Crystal	Symmetry	Theory	Estimated Stokes shift of the Ce³⁺ emission [eV]	Estimated bandwidth of each component of the Ce³⁺ emission doublet at 300 K [meV]
double perovskite LuLiCs2Cl6	-	an estimate of Ce³⁺'s light (PBEsol ΔSCF and a learned potential's force constants)	0.11	131
M-type lutetium tantalate	C2/c	an estimate of Ce³⁺'s light (PBEsol ΔSCF and a learned potential's force constants)	0.37	273